| Crystal | Space group | System | Functional | Remark | Result | experiment |
|---|---|---|---|---|---|---|
| baryte (BaO<sub>4</sub>S) | - | - | PBE0 | - | static dielectric constant ε<sub>0</sub> 14 | static permittivity = 12.25 (principal axis II) |
| orthorhombic AgCs<sub>2</sub>F<sub>4</sub> | #64 | - | revPBE | - | theoretical VBM–CBM gap 0.6 eV | AgCs2F4 (phase not stated): optical gap = 2.2 eV (optical absorption) |
| B2 GdRh | - | - | HSEsol | - | cell volume per atom 20 Å³ per atom | volume = 20.27 Å³/atom (diffraction) |
| monoclinic CeP<sub>2</sub>S<sub>7</sub>Tl<sub>2</sub> | #14 | - | rVV10 | - | magnetic moment 0.1 μ_B/atom | - |
| trigonal Ni<sub>31</sub>Si<sub>12</sub> | #150 | - | vdW-DF2 | - | cell volume per atom 12 Å³ per atom | volume = 11.01 Å³/atom (diffraction) |
| orthorhombic MgNb<sub>2</sub>O<sub>6</sub> | #60 | - | PBE+D3 | - | enthalpy of formation -2.8 eV per atom | formation enthalpy = -2576 kJ/mol, or -2.966 eV/atom (powder, DSC heat of reaction of MgO with Nb2O5) |
| monoclinic Cl<sub>7</sub>Nb<sub>3</sub>Se<sub>5</sub> | #11 | - | optB86b-vdW | - | cell volume per atom 25 Å³ per atom | volume = 24.81 Å³/atom (diffraction) |
| α-O<sub>8</sub>P<sub>2</sub>Sr<sub>3</sub> | - | - | DFT-r2SCAN | - | K<sub>0</sub> 96 GPa | bulk modulus = 89.5 GPa (powder, room-temperature synchrotron XRD in multianvil press to 20 GPa) |
| half-Heusler ZrNiSn | F-43m | - | LAK | - | aggregate shear modulus 76.4 GPa; E<sub>iso</sub> 189 GPa; aggregate Poisson's ratio 0.235; c<sub>11</sub> 239 GPa; c<sub>12</sub> 58.8 GPa; c<sub>13</sub> 58.8 GPa | shear modulus = 75.1 GPa (half-Heusler, isotropic polycrystal, printed as c44, RUS), Young's modulus = 214 GPa (half-Heusler, polycrystal, RUS), Poisson's ratio = 0.262 (half-Heusler, polycrystal, PECS sintered) |
| HfRh3 | Pm-3m | - | DFT-PBEsol | - | enthalpy of formation -0.7 eV per atom | - |
| GdN | Fm-3m | - | rev-vdW-DF2 | - | enthalpy of formation -1.8 eV per atom | formation enthalpy = -331 kJ/mol (rock salt) |
| hexagonal Sc3In | P63/mmc | - | DFT-HSE06 | - | a-axis length 6.400 Å; c lattice constant 5.237 Å | a = 6.421, c = 5.183 Å (diffraction) |
| tetragonal Bi<sub>2</sub>O<sub>2</sub>Se | #139 | on the r2SCAN structure | DFT-PBEsol | on the structure from r²SCAN | high-frequency dielectric constant ε<sub>∞</sub> 12.9 | electronic permittivity = 13.3 (single crystal, in the basal plane, infrared reflectivity fit) |
| rhombohedral B<sub>6</sub>ClK<sub>3</sub>O<sub>10</sub> | #160 | - | LAK | - | theoretical smallest direct gap 6.01 eV | - |
| hexagonal Ge<sub>3</sub>La<sub>5</sub> | #193 | - | DFT (LDA) | - | magnetic moment 0.0 μ_B/atom | - |
| rhombohedral CdCl<sub>2</sub> | #166 | - | HSEsol | - | cell volume per atom 27 Å³ per atom | volume = 24.94 Å³/atom (diffraction) |
| rhombohedral Cr<sub>2</sub>O<sub>3</sub> | #167 | on the r2SCAN+U structure | PBEsol with its own U and V | - | spin contribution to the Cr magnetic moment 2.46 μB | ordered moment = 2.8 μB (for Cr, 4.2 K) |
| orthorhombic Fe<sub>2</sub>O<sub>4</sub>Si | #62 | - | r2SCAN0 | - | enthalpy of formation -2.4 eV per atom | formation enthalpy = -1479.3 kJ/mol (fayalite, 298 K) |
| rock-salt AsPr | - | - | DFT-PBE | - | cell volume per atom 28 Å³ per atom | volume = 26.96 Å³/atom (diffraction) |
| orthorhombic K<sub>2</sub>PdSe<sub>10</sub> | #55 | on the r2SCAN+rVV10 structure | DD-r2SCANH with r2SCAN's spin-orbit coupling | - | theoretical VBM–CBM gap 1.8 eV | - |
| orthorhombic K<sub>4</sub>Nb<sub>6</sub>O<sub>17</sub> | #33 | - | revPBE+D3 | the highest polar mode's | TO phonon frequency at Γ 901 cm-1 | - |
| monoclinic Ga<sub>2</sub>Se<sub>3</sub> | - | - | OFR2 | - | enthalpy of formation -0.6 eV per atom | Ga2Se3 (cubic, F-43m): formation enthalpy = -408.8 kJ/mol (298 K) |
| Mn2Al3Si3O11(OH)3 | P21/m | - | vdW-DF3-opt2 | in its own antiferromagnetic order | magnetic moment 0.0 μ_B/atom | - |
| δ-TaN | Fm-3m | - | B3LYP | - | enthalpy of formation -0.8 eV per atom | TaN (hexagonal): formation enthalpy = -251 kJ/mol (298 K) |
| w-InN | - | - | optB86b-vdW | - | K<sub>0</sub> 129 GPa | bulk modulus = 139 GPa (wurtzite, X-ray) |
| monoclinic CCs<sub>2</sub>O<sub>3</sub> | #14 | - | DFT-HSE06 | - | theoretical smallest direct gap 4.88 eV | - |
| KH | Fm-3m | - | r2SCANh | - | a-axis length 5.658 Å | a = 5.71 Å (powder, 300 K) |
| tolbachite (CuCl2) | C2/m | - | HSE06+D3 | - | spin contribution to the Cu magnetic moment 0.65 μB | ordered moment = 0.5 μB (monoclinic layered, for Cu, 2 K, neutron powder diffraction) |
| B1 PbS | - | - | r2SCAN+rVV10 | - | cell volume per atom 26 Å³ per atom | volume = 25.98 Å³/atom (200 K, diffraction) |
| hcp Ho | #194 | - | BEEF-vdW | - | aggregate shear modulus 28.4 GPa; E<sub>iso</sub> 70.2 GPa; aggregate Poisson's ratio 0.238; c<sub>11</sub> 81.1 GPa; c<sub>12</sub> 25.3 GPa; c<sub>13</sub> 25.0 GPa | shear modulus = 26.9 GPa (polycrystal, 298 K), Young's modulus = 64.8 GPa (CRC handbook value), Poisson's ratio = 0.231 (hcp), C11 = 77.2 GPa (hcp, 300 K), C12 = 26 GPa (α, hcp, single crystal, 300 K, adiabatic), C13 = 21 GPa (295 K, measured values compiled by Hearmon) |
| zinc-blende CdTe | F-43m | - | BLYP | - | K<sub>0</sub> 29 GPa | bulk modulus = 42 GPa (zincblende, powder, high-pressure XRD) |
| monoclinic Br<sub>2</sub>Hg<sub>3</sub>Se<sub>2</sub> | #12 | - | HSEsol | - | a-axis length 17.522 Å; b-axis lattice constant 9.411 Å; c lattice constant 9.866 Å; beta 90.78 degrees | a = 17.529, b = 9.408, c = 9.775 Å (on the paper's own axes) |